- Bi2GeTe4 (R-3m), In_Ge: the study of a defect in HSE06 (with r2SCAN+rVV10's lattice and size correction) HSE06 donor charge transition level below the conduction band minimum 0.44 eV, EA − E_VBM of the defect (HSE06) 0.56 eV, depth of the deepest CTL from the closest band edge (HSE06 hybrid functional) 0.44 eV
- SrP3 (C2/m), neutral Sr vacancy, Sr-rich: r²SCAN E_form 3.94 eV
- Ba2Ag3In (Cm): a search for other structures (r2SCAN, from learned potentials' guesses) energy of the lowest competing structure found in a search relative to this crystal -13 meV atom⁻¹
- palmierite-type Pb3V2O8, (10-11) face: r²SCAN (remark: perhaps lowered by a distortion) E_surf 0.59 J/m^2
- FeCoSi2 (P21), (010) surface: r²SCAN E_surf 2.18 J/m^2
- GdTa3O9 (P21/m), neutral V_O, oxygen-rich environment: r²SCAN E_form 6.34 eV
- Sc2CdO (R-3m): r²SCAN lowest energy change on exchanging the positions of two dissimilar atoms 1.81 eV
- Ge16O (C2), non-spin-polarized: r²SCAN ΔEf -0.08 eV per atom
- NbIrSi (Pnma): r²SCAN bulk modulus K 262 GPa
- NaGaSiO4 (Pna21): r²SCAN bulk modulus K 44 GPa
- Ta2NbTe6 (C2/m), (20-1) face: the study of adsorption in HSE06+D4 (starting from r2SCAN+rVV10's structures) H adsorption energy (HSE06+D4) 0.25 eV
- Sr2PbO4 (Pbam): a search for surface states (r2SCAN) (remark: may differ on a face or cut of like energy) surface band gap (semilocal DFT) 1.74 eV
- GaGe26Te27 (Fm-3m): HSEsol theoretical energy band gap 0.00 eV
- Ti5Ge4 (P21/c), non-spin-polarized: r²SCAN mass density 6.11 g/cm³, cohesive energy (E_coh) 5.06 eV per atom, density of states at the Fermi level 0.674 per eV per atom
- Mg2ZnSe2S (Cmc21): a hybrid's calculation of manganese's light (HSE06 ΔSCF on r2SCAN+U's structure, scaled to measurement) Mn²⁺ photoluminescence (PL) energy 2.186 eV
- TiNb3Al2C2 (P3m1): r²SCAN ΔEf -0.66 eV per atom